Computed values

According to hybrid DFT (HSE06), tetragonal MoCo2NiAl2 in I4mm, tetragonal (remark: doubtful: it relaxed to a cell whose proportions differ from the given one's by over 8%) has a total magnetic moment per atom of 0.61 μB/atom.
According to hybrid DFT (HSE06), tetragonal ordered CaS0.75Se0.25 in P4/mmm, tetragonal (pressure: 1 GPa) has a calculated band gap of 3.19 eV.
At the WC level, LuNbO4 in P4/nbm (remark: doubtful: it includes the strain energy of another functional's geometry) shows a ΔHf of -3.21 eV/atom.
At the vdW-DF-C09 level, NaCl-type InP ((110)-plane biaxial strain: -0.5%) shows a lowest zone-centre optic mode frequency (negative when imaginary) of 171.4 1/cm.
According to PET-MAD-S 1.6 (machine-learned potential), tetragonal Hf8Ir2AgAu in I4/mmm, tetragonal has an atomic volume of 19.6 A^3/atom.
At the PET-OMAD-S (machine-learned potential) level, wurtzite BeO shows a direction-averaged lattice contribution to the thermal conductivity at 300 K of 335.5 W/m·K, a phonon thermal conductivity perpendicular to the c-axis at 300 K of 339.1 W/m·K, a lattice contribution to the c-axis thermal conductivity at 300 K of 328.3 W/m·K and a direction-averaged lattice contribution to the thermal conductivity at 300 K with every element isotopically pure of 342.0 W/m·K. Measurements on it find a thermal conductivity of 370 W/(m K) (300 K), a thermal conductivity of 370 W/(m K) (bromellite, in the basal plane) and a thermal conductivity of 2.5 W/(cm K) (approximate).
According to hybrid DFT (HSE06), hexagonal MgZr3 in P-6m2, hexagonal has an electronic density of states near the Fermi level (within about 0.2 eV) of 0.651 states/eV per atom and an average Fermi velocity of 3.537 10⁵ m/s.
According to TM, beta-Sn in I41/amd, tetragonal has an atomic volume of 26.1 A^3/atom. In the lab, it shows a volume of 27.05 Å³/atom (diffraction).